First-principles data

compound & symmetry & system & method & result & measured \\
\hline
trigonal C2 Ge2 Si3 Sn1 & P3m1, trigonal & - & LDA & formation energy 0.40 eV/atom & - \\
rocksalt tin selenide & Fm$\bar{3}$m, cubic & +1% biaxial strain in the (001) plane & PBEsol & volume 26.7 Å³/atom & unstrained SnSe (Fm-3m): volume = 27.27 Å³/atom (diffraction) \\